At the PET-OMAD-S (machine-learned potential) level, monoclinic Al₂Te₃Se₂ [Cm, No. 8] shows an atomic volume of 28 Å3/atom.
According to PBEsol, hexagonal Zr₄GeC₂As [P-6m2, No. 187] has an atomic volume of 16 Å3/atom.
According to HSEsol, tetragonal SrCuPb [I4₁md, No. 109] has an atomic volume of 27 Å3/atom.
According to PET-OMAD-S (machine-learned potential), rhombohedral In₄GaAs₃Sb₂ [R3m, No. 160] has an atomic volume of 30 Å3/atom.
At the r2SCAN level, rhombohedral CaNiSi₂ [R3m, No. 160] shows an atomic volume of 18 Å3/atom.
At the AM05 level, rhombohedral AlB₃As₄ [R3m, No. 160] (under an applied pressure of 10 GPa) shows an atomic volume of 14 Å3/atom.
At the PBEsol+D3(BJ) level, trigonal Mg₂PbS₃ [P-3m1, No. 164] (-1% equibiaxial strain in (0001)) shows an atomic volume of 19 Å3/atom.
At the PBEsol level, orthorhombic Al₃GaInN₅ [Imm2, No. 44] shows an atomic volume of 9 Å3/atom.
According to vdW-DF-C09, rhombohedral ordered Al₀.₅Ga₀.₅N [R3m, No. 160] (+1.6% equibiaxial strain in (0001)) has an atomic volume of 11 Å3/atom.
At the PBEsol level, orthorhombic Li₅Ag₃ [Cmmm, No. 65] shows an atomic volume of 16 Å3/atom.
At the r2SCAN level, orthorhombic Ag₂FeSnS₄ [Fmm2, No. 42] shows an atomic volume of 23 Å3/atom. When Ag2FeSnS4 (I-42m) is measured, the volume is 22.57 Å³/atom (diffraction).
According to HSE06, orthorhombic V₂Rh₃ [Immm, No. 71] (under an applied pressure of 8 GPa) has an atomic volume of 13 Å3/atom.
At the LDA level, trigonal ZrPtS₂Se₂ [P3m1, No. 156] shows an atomic volume of 20 Å3/atom.
At the PET-OMAD-S (machine-learned potential) level, tetragonal V₄MoC₄ [I4/m, No. 87] shows an atomic volume of 10 Å3/atom.
According to PBEsol, orthorhombic Sr₃Ga₂SnGe [Imm2, No. 44] has an atomic volume of 28 Å3/atom.
According to optPBE-vdW, tetragonal Nb₄SiGe₃Se₄ [I-42m, No. 121] has an atomic volume of 20 Å3/atom.
At the PBEsol level, trigonal In₃Al₃As₂Sb₄ [P3m1, No. 156] shows an atomic volume of 30 Å3/atom.
According to r2SCAN, tetragonal Nb₂CuSn [P4/mmm, No. 123] has an atomic volume of 17 Å3/atom.
At the AM05 level, trigonal RuCu₂Al₂ [P3m1, No. 156] shows an atomic volume of 14 Å3/atom.
According to PET-OMat-S (machine-learned potential), tetragonal VCo₃Al₂ [P4/mmm, No. 123] has an atomic volume of 12 Å3/atom.
At the r2SCAN+rVV10 level, monoclinic ordered Tl₂S₀.₅Se₀.₅ [C2/m, No. 12] shows an atomic volume of 31 Å3/atom.
According to PBEsol, orthorhombic HfTi₃Zr₄N₂ [Fmmm, No. 69] has an atomic volume of 16 Å3/atom.
At the r2SCAN level, orthorhombic VNi₂ [Cmcm, No. 63] shows an atomic volume of 11 Å3/atom. Measurements on VNi2 (Immm) find a volume of 11.57 Å³/atom (diffraction).
At the BEEF-vdW level, wurtzite GaN [P63mc] shows an atomic volume of 12 Å3/atom. Measurements on it find a volume of 11.52 Å³/atom (diffraction).